DFT results

With PBEsol, we obtain for Ti₃HfO₈ (Immm, #71) (+0.75% (001) biaxial strain) (remark: without LO-TO splitting) a highest zone-center phonon frequency of 791 cm-1.
Calculations on Zr₃SrBa₂O₉ (P3̄m1, #164) with MACE-MPA-0 (machine-learned potential) yield an elastic constant C44 of 92.52 GPa, a Poisson's ratio (Hill average) of 0.265, a longitudinal speed of sound in a polycrystal of 6.822 km/s, a transverse speed of sound in a polycrystal of 3.857 km/s and an elastic Debye temperature of 515.5 K.
With PET-OMat-S (machine-learned potential), we obtain for ZrNbSr₂O₆ (P4/mmm, #123) (pressurized to 5 GPa) a volume of 14 Å³/atom.
With PBE+rVV10L, we obtain for zinc-blende SiGe (F4̄3m, #216) (+1.2% (110) biaxial strain) a volume of 22 Å³/atom.
Calculations on rock-salt SnSb with PBEsol yield a Poisson's ratio (Hill average) of 0.295, a longitudinal speed of sound in a polycrystal of 3.688 km/s, a transverse speed of sound in a polycrystal of 1.987 km/s and an elastic Debye temperature of 216.8 K. As measured, SnSb (rhombohedral, incommensurately modulated superlattice, R-3m) has a Debye temperature of 208 K (calorimetric, specific heat).
Calculations on TiHfO₄ (Pnc2, #30) (-1.2% (001) biaxial strain) with PBE yield a longest distance from O to its first shell of neighbours of 2.249 Å and a strain normal to the (001) plane of 1.345 %.
Calculations on TaScO₄ (Cmmm, #65) (-2% (100) biaxial strain) with PBEsol yield a calculated smallest direct gap of 2.506 eV.
With PBEsol, we obtain for a sheet of GaInS₂ (biaxially strained in plane by -0.5%) a lowest optical phonon at the zone centre (negative if imaginary) of 53.80 cm⁻¹.